Calculated properties

In the lab, Ga2O3 (C2/m) shows a volume of 10.44 Å³/atom (273 K, diffraction). With PET-OMAD-S (machine-learned potential), we obtain for β-Ga2O3 (C2/m) a volume of 10.6 Å³ per atom.

Calculations on the (110) orthorhombic Ru2IrAg surface (Pmmm) (slab thickness = 6.7 Å) with DFT-PBE yield a work function of 4.95 eV.

Calculations on a neutral Sr vacancy in BaSr2Hf3O9 (P4/mmm) (30-atom cell) with DFT-PBEsol yield a mean outward shift of the defect site's first shell of neighbours of 0.094 Å and a largest shift of a host atom of 0.173 Å.

With DFT-r2SCAN, we obtain for neutral Si on the Ti site (Si_Ti) in C49-titanium disilicide (30-atom supercell) a mean outward shift of the defect site's first shell of neighbours of -0.003 Å and a largest shift of a host atom of 0.089 Å.